Simulation summary

crystal  symmetry  case  functional  remark  result  measured
alpha-SnSe  Pnma  sheet, 1 layer  rev-vdW-DF2  -  electron affinity 3.55 eV  SnSe (orthorhombic (GeS-type, Pnma)): electron affinity 4.03 eV ((100) face, photoemission plus optical absorption)
Mg17La2  #194  -  PBE+D3(BJ)  doubtful: it includes the strain energy of another functional's geometry  energy of formation -0.09 eV/atom  -
corundum-type In2O3  #167  Ce_In, substitution level 1/12  DFT-r2SCAN  doubtful: the moment doesn't fit the electron count, so bands are partly filled on this k-mesh  net spin moment of the cell 0.698 μB; largest spin moment on one atom 0.669 μB  -
InScAlN3  #44  -  DFT-PBE  -  volume 11.0 Å³/atom  -
GeTiN2O  P21  -  DFT-PBEsol  -  density 3.555 g/cm³; mean distance to the nearest neighbour 1.802 Å; lattice constant a 5.741 Å; lattice constant b 5.223 Å; lattice constant c 5.773 Å; β of the conventional cell 117.4 °  -
ordered Sc0.5Al0.5N  #59  (010) face, t_film = 4.4 Å  DFT-PBEsol  -  mean distance to the nearest neighbour 2.062 Å; distance between the film's outermost nuclei 2.240 Å; shortest distance between two atoms 2.015 Å  -
ordered Si0.5Ge0.5  #45  Al_Ge, substitution level 1/16  DFT-PBE  -  density of states within about 0.4 eV of the Fermi level 0.143 states/eV per atom  -
MnTe2  #205  (001) face, t_film = 10.1 Å  DFT-PBE  -  largest spin moment on one atom 3.453 μB  -
FeCoSi4  #166  -  DFT-PBEsol  -  volume 12.6 Å³/atom  -
Sr2ZnWO6  P21/c  -  PET-OMAD-S (machine-learned potential)  -  volume 12.4 Å³/atom  volume 12.52 Å³/atom (diffraction)
rock-salt PbTe  #225  -  DFT-HSE06  -  calculated widest gap near the Fermi level 1.062 eV; calculated gap between filled and empty levels 1.062 eV  band gap 0.29 eV (powder, diffuse reflectance)
HfW3O8  #1  -  DFT-PBE  -  mean distance from W to its 7 nearest neighbours 2.095 Å  -